First-principles data

* amakinite (ferrous hydroxide), compare: mixture: PBE against the same mixture energy in PBE above the mixture of its competing phases 179 meV per atom
* In₃KS₄ in Cm, #8: r²SCAN+rVV10 net moment 0.00 μB per atom
* CuHfNaSe₃ in Pnma, #62: r²SCAN+rVV10 calculated band gap 0.55 eV [observed: CuHfNaSe3 (P21/m): band gap = 1.3 eV (powder, diffuse reflectance)]
* Mn₃O₆Sc in P1, #1: r²SCAN+U+rVV10 energy of formation -2.45 eV per atom
* CaH₆O₆Sn in R3, #146: r²SCAN+rVV10 net moment 0.00 μB per atom
* Cs3PdBr in Cmcm: HSE06 calculated band gap 0.50 eV
* Pd3S4Br2 in C2/m: optB86b-vdW volume 21.2 Å³ per atom
* Li5Cu3Se4 in P-43m: r²SCANh calculated band gap 2.18 eV